1. NiPt3Si8 (Pm-3m), +2.4% biaxial strain in the (110) plane: SCAN+rVV10 computed band gap 0.00 eV
2. Cd5SeTe4 (No. 119): HSE06 computed E_g^dir 1.409 eV, G_H 15.06 GPa, Young's modulus (Voigt–Reuss–Hill average) 40.30 GPa, C11 65.94 GPa, C12 23.58 GPa, C13 35.24 GPa; vs observed: Cd5SeTe4 (alloy, F-43m): band gap 1.43 eV (photoluminescence)
3. C4Cl4S3 (No. 2): r²SCAN+rVV10 effective mass of electrons 2.03 m0
4. AgCu8 (C2/m): PET-OMat-S (machine-learned potential) V/N 12.5 Å3/atom